GGA-PBE gives PtPdGe2 (P21/m) (+3% [010] uniaxial strain) a D(E) averaged from about 0.2 eV below to about 0.2 eV above EF of 0.261 states/eV per atom.

LDA predicts that Li2I3 (R-3c) (P = 4 GPa) has a volume of 24.2 Å³ per atom.

optB88-vdW gives KCo2Ga9 (P6/mmm) a volume of 17.7 Å³ per atom.

GGA-PBE gives an isolated sheet of scandium aluminate (remark: doubtful) an electron affinity of 5.76 eV.

GGA-PBEsol predicts that CdZnO2 (Pmc21) has a volume of 13.9 Å³ per atom.

GGA-PBE gives bismuth scandate (R3m) a volume of 15.1 Å³ per atom. As measured, BiScO3 (C2) has a volume of 13.73 Å³/atom (diffraction).

GGA-PBEsol predicts that Sr2ZrTiO6 (P4/mmm) has an a of 4.030 angstrom, a unit-cell parameter c of 7.998 angstrom, a calculated density of 5.246 g/cm3 and a ⟨dNN⟩ of 2.134 angstrom.

AM05 gives Pb2HfSnO6 (I4mm) (P = 2 GPa) a volume of 13.9 Å³ per atom.

LDA predicts that RbNaO (P4/nmm) (P = 3 GPa) has a calculated direct gap Eg,dir of 1.360 eV.

GFN1-xTB (tight binding) gives B4SbAs2P (P-42m) a polycrystalline shear modulus in the Voigt-Reuss-Hill approximation of 114.2 GPa, a polycrystalline Young's modulus (Hill) of 271.9 GPa, an elastic stiffness c11 of 264.1 GPa, an elastic stiffness c12 of 87.73 GPa, an elastic stiffness c13 of 87.30 GPa and an elastic stiffness c33 of 262.6 GPa.

r²SCAN predicts that Ta3NbO10 (Pmm2) (+3% [001] uniaxial strain) has an orientationally averaged effective hole mass (harmonic average) of 1.855 m_e, a strain energy Es of 9.902 meV/atom and a tension-positive uniaxial stress of 8.257 GPa.

GGA-PBE predicts that NaYBi6 (P4/mmm) (P = 6 GPa) has a D(E) averaged from about 0.2 eV below to about 0.2 eV above EF of 0.437 states/eV per atom.